DFT results

ordered In0.5Ga0.5P in P3m1, +5.4% [1-100]/[11-20] shear strain / RPBE (remark: without LO-TO splitting) / top zone-centre optical mode 334 cm⁻¹; vs experiment: unstrained In0.5Ga0.5P (alloy, F-43m): highest zone-centre phonon 372 cm⁻¹ (infrared transmission)
zinc-blende GaBi, 4 GPa / PET-OMAD-S (machine-learned potential) (remark: without LO-TO splitting) / top zone-centre optical mode 197 cm⁻¹
SnSSe in P6_3mc, under biaxial strain of +1.5% in the (0001) plane / PBE+D3(BJ) (remark: without LO-TO splitting) / top zone-centre optical mode 307 cm⁻¹
ordered In0.5Ga0.5Se in P4/mmm / PET-MAD-S 1.6 (machine-learned potential) (remark: without LO-TO splitting) / top zone-centre optical mode 157 cm⁻¹
SiO2 in Fd-3m / PET-OMAD-S+D3(BJ) (machine-learned potential) (remark: without LO-TO splitting) / top zone-centre optical mode 1188 cm⁻¹; vs experiment: SiO2 (rutile (stishovite), P42/mnm): highest zone-centre phonon 967 cm⁻¹ (Raman scattering)
ordered Sc0.5In0.5N in R-3m / MACE-MPA-0 (machine-learned potential) (remark: without LO-TO splitting) / top zone-centre optical mode 495 cm⁻¹
B2 ZnLa / PET-OMat-S (machine-learned potential) (remark: without LO-TO splitting) / top zone-centre optical mode 113 cm⁻¹
ScAlBN3 in P3m1 / MACE-MPA-0 (machine-learned potential) (remark: without LO-TO splitting) / top zone-centre optical mode 1053 cm⁻¹
BiInSe3, isolated sheet, +1.5% equibiaxial in-plane strain / MACE-MPA-0 (machine-learned potential) (remark: without LO-TO splitting) / top zone-centre optical mode 212 cm⁻¹
Ba2HfZrO6 in P4/mmm / DFT-PBEsol (remark: without LO-TO splitting) / top zone-centre optical mode 734 cm⁻¹
ScGaAl2N4 in P3m1 / PET-OMat-S (machine-learned potential) (remark: without LO-TO splitting) / top zone-centre optical mode 765 cm⁻¹
YSc2Al3N6 in C2/m / DFT-PBEsol (remark: without LO-TO splitting) / top zone-centre optical mode 696 cm⁻¹